Simulation summary

[DFT-r2SCAN] YNiPt2 (P4/mmm): K0 = 166 GPa
[r²SCAN+rVV10] RbAgGa2Br8 (P-3): energy spacing of the two uppermost valence bands = 0.00 eV
[r²SCAN+rVV10] Sr3SnN (Cmmm): density of states at the Fermi energy = 0.076 per eV per atom
[DFT-r2SCAN] LaFe2Si (R-3m): Si 3p electron count per atom (filled states) = 3.2, mean energy of the filled silicon 3p states measured from the Fermi level = -3.35 eV
[DFT-r2SCAN] Ta2Pt9Cu (P4/mmm): Re(ε) at 633 nm = 9.6, imaginary part of the relative permittivity at 633 nm = 33
[r²SCAN+rVV10] MoO3Cl (P1): nearest-neighbour Mo–O distance = 1.67 Å, Cl–Cl nearest-neighbor distance = 2.00 Å
[r²SCAN+rVV10 shifted to the HSE06 gap] RaSr2Po3 (P-3m1): computed absorption onset relative to the band gap = 0.14 eV, direct absorption onset at α = 10 μm⁻¹ = 2.68 eV, direct absorption coefficient at 589 nm = 0.00 per μm, limiting efficiency of a 0.5-micrometre-thick solar cell based on the direct absorption spectrum = 14.9 %
[DFT-r2SCAN] CrNiP (Pnma): net magnetization = 1.00 μB per atom [lab value: saturation moment per atom 0.272 μB (polycrystal, 4.2 K, SQUID magnetometry)]
[DFT-r2SCAN] Na3CrZr2S6 (C2/m): 3d-projected local density of states at the Fermi level per eV per chromium atom = 0.22, 4d-projected local density of states at the Fermi level per eV per zirconium atom = 1.17, 3p-projected local density of states at the Fermi level per eV per sulfur atom = 0.076
[DFT-r2SCAN] Mg8PdPt2 (Immm): reflectance at 450 nm = 58 %, reflectance at 550 nm = 60 %, reflectance at 633 nm = 76 %, reflectance at 650 nm = 78 %
[DFT-r2SCAN] ScNiZn (Cmcm): ΔHf = -0.48 eV/atom
[r²SCAN+rVV10] C13H12Cl2N4OPb (P-1): average volume of lead atoms by Bader partitioning = 23.0 Å³, average volume of carbon atoms by Bader partitioning = 9.3 Å³, average volume of oxygen atoms by Bader partitioning = 16.1 Å³, average volume of nitrogen atoms by Bader partitioning = 13.2 Å³, average volume of hydrogen atoms by Bader partitioning = 6.1 Å³, average volume of chlorine atoms by Bader partitioning = 34.5 Å³